When Fe3Ge [Pm-3m] (+1% biaxial strain in the (001) plane) is calculated with TM, the density of states within about 0.2 eV of the Fermi energy is 0.674 states/eV per atom, the ⟨v_F⟩ is 2.787 10⁵ m/s, the spin polarization near the Fermi level is -36.24 %, the largest on-site spin moment is 2.246 μB, the E(ε) − E(0) is 1.587 meV per atom and the ⟨σ_∥⟩ (tension positive) is 2.036 GPa. In experiments on unstrained Fe3Ge (Pm-3m), the ordered moment is 2.2 μB (for Fe, by magnetisation measurements).
When BFe6Ge2 [P-62m] is calculated with PBEsol+SOC, the density of states within about 0.2 eV of the Fermi energy is 0.552 states/eV per atom, the largest on-site spin moment is 2.249 μB and the largest single-atom μ_orb (magnitude) is 0.055 μB.
We ran PBEsol on AlC2SnZr6 [Fm-3m] and found that its density of states within about 0.2 eV of the Fermi energy is 0.549 states/eV per atom, its shear modulus (VRH average) is 56.19 GPa, its Young's modulus (Voigt–Reuss–Hill average) is 149.3 GPa, its c11 is 244.9 GPa, its c12 is 95.94 GPa and its c44 is 46.47 GPa.
We ran PBEsol+SOC on H6Li3Re [Fm-3m] and found that its density of states within about 0.2 eV of the Fermi energy is 0.299 states/eV per atom, its largest on-site spin moment is 1.678 μB and its largest single-atom μ_orb (magnitude) is 0.289 μB.
We ran HSE06 on FeMgSc2 [P4/mmm] (ε_biax = -2% in the (001) plane) (remark: doubtful) and found that its density of states within about 0.2 eV of the Fermi energy is 0.171 states/eV per atom and its ⟨v_F⟩ is 3.681 10⁵ m/s.
When Ag2Mn3Rh [Pm] is calculated with r2SCAN, the density of states within about 0.2 eV of the Fermi energy is 0.550 states/eV per atom, the spin polarization near the Fermi level is -20.71 % and the largest on-site spin moment is 4.285 μB.
We ran MS-B86bl on beta-Hf and found that its density of states within about 0.2 eV of the Fermi energy is 1.812 states/eV per atom and its ⟨v_F⟩ is 4.155 10⁵ m/s.
When Co3FeSc2 [R-3m] (ε_biax = +0.8% in the (0001) plane) is calculated with r2SCAN, the density of states within about 0.2 eV of the Fermi energy is 0.662 states/eV per atom, the spin polarization near the Fermi level is -48.83 % and the largest on-site spin moment is 2.638 μB.
We ran r2SCAN on La3RuSn [Pm-3m] and found that its density of states within about 0.2 eV of the Fermi energy is 0.508 states/eV per atom, its shear modulus (VRH average) is 28.24 GPa, its Young's modulus (Voigt–Reuss–Hill average) is 72.64 GPa, its c11 is 97.70 GPa, its c12 is 36.10 GPa and its c44 is 26.65 GPa.
We ran SCAN on CaCuGa2Pd [I-4m2] (external pressure of 2.5 GPa) and found that its density of states within about 0.2 eV of the Fermi energy is 0.444 states/eV per atom.
We ran HSE12s+SOC on Sb2SeY3 [Immm] and found that its density of states within about 0.2 eV of the Fermi energy is 0.246 states/eV per atom.
When C2Fe2Sm [I4/mmm] is calculated with v2-sregTM, the density of states within about 0.2 eV of the Fermi energy is 1.121 states/eV per atom, the spin polarization near the Fermi level is 55.96 % and the largest on-site spin moment is 5.324 μB.
We ran r2SCAN on InNiSb [F-43m] and found that its density of states within about 0.2 eV of the Fermi energy is 0.345 states/eV per atom, its ⟨v_F⟩ is 7.480 10⁵ m/s, its shear modulus (VRH average) is 37.28 GPa, its Young's modulus (Voigt–Reuss–Hill average) is 98.79 GPa, its c11 is 153.9 GPa and its c12 is 64.11 GPa.
When InNiPdSn [P4mm] ([001] axis strained uniaxially by -2.4%) is calculated with HSE06, the density of states within about 0.2 eV of the Fermi energy is 0.259 states/eV per atom and the ⟨v_F⟩ is 9.370 10⁵ m/s.
We ran WC on Zr2IrRu3 [R-3m] (+1.5% biaxial strain in the (0001) plane) (remark: doubtful: the average over energy may be far from the value at the Fermi level itself, and can even change the other way) and found that its density of states within about 0.2 eV of the Fermi energy is 1.197 states/eV per atom.
When PdAg [Fd-3m] is calculated with r2SCAN+SOC, the density of states within about 0.2 eV of the Fermi energy is 0.518 states/eV per atom.
We ran PBEsol on Mg4Sn3 [Immm] ([100]–[010] shear strain: +5.4%) and found that its density of states within about 0.2 eV of the Fermi energy is 0.404 states/eV per atom, its E(ε) − E(0) is 2.881 meV per atom and its shear stress is 0.767 GPa.
We ran TM on AgCu [P21/m] (+1.5% uniaxial strain along [001], other dimensions held) and found that its density of states within about 0.2 eV of the Fermi energy is 0.316 states/eV per atom.
We ran r2SCAN+rVV10 on AlB4Mn3 [Pmmm] (ε_biax = -2% in the (001) plane) and found that its density of states within about 0.2 eV of the Fermi energy is 0.556 states/eV per atom, its spin polarization near the Fermi level is -40.67 % and its largest on-site spin moment is 2.283 μB.
When LaNiSi [I41md] (lattice parameters set to SmNiSi values) is calculated with PBEsol, the density of states within about 0.2 eV of the Fermi energy is 0.731 states/eV per atom.
When Mn5Ga [Cmmm] (+1% biaxial strain in the (001) plane, other dimensions held) is calculated with r2SCAN (remark: doubtful), the density of states within about 0.2 eV of the Fermi energy is 0.851 states/eV per atom, the spin polarization near the Fermi level is 22.27 % and the largest on-site spin moment is 3.182 μB.
When AgAu3Sn3 [Cm] (ε_biax = -0.5% in the (100) plane) is calculated with LDA, the density of states within about 0.2 eV of the Fermi energy is 0.378 states/eV per atom.
We ran LAK on Cr3Ge [Pm-3n] and found that its density of states within about 0.2 eV of the Fermi energy is 0.747 states/eV per atom.
We ran AM05 on Cr2Os [Fd-3m] and found that its density of states within about 0.2 eV of the Fermi energy is 0.752 states/eV per atom.
We ran r2SCAN on O5PdRaSr2 [Immm] ([010] axis strained uniaxially by -0.8%) and found that its density of states within about 0.2 eV of the Fermi energy is 0.228 states/eV per atom, its E(ε) − E(0) is 0.573 meV per atom and its uniaxial tensile stress (negative in compression) is -1.343 GPa.
We ran PBEsol on WCuAl [Imma] and found that its density of states within about 0.2 eV of the Fermi energy is 0.316 states/eV per atom.
We ran LDA on LaY2RhPd2Ge3 [Amm2] and found that its density of states within about 0.2 eV of the Fermi energy is 0.428 states/eV per atom.
When beta-AgLi [Pm-3m] is calculated with LDA+SOC, the density of states within about 0.2 eV of the Fermi energy is 0.291 states/eV per atom and the ⟨v_F⟩ is 10.11 10⁵ m/s.
We ran LDA on BaNiCu2 [R-3m] and found that its density of states within about 0.2 eV of the Fermi energy is 0.575 states/eV per atom and its ⟨v_F⟩ is 4.457 10⁵ m/s.
We ran HSE12 on ZrSc2Pt3Zn3 [Amm2] and found that its density of states within about 0.2 eV of the Fermi energy is 0.578 states/eV per atom.
When Hf4Ru3Zn [P4/mmm] (at 6 GPa) is calculated with PBEsol, the density of states within about 0.2 eV of the Fermi energy is 0.265 states/eV per atom.
We ran LDA on IrSiZr [P-62m] and found that its density of states within about 0.2 eV of the Fermi energy is 0.351 states/eV per atom.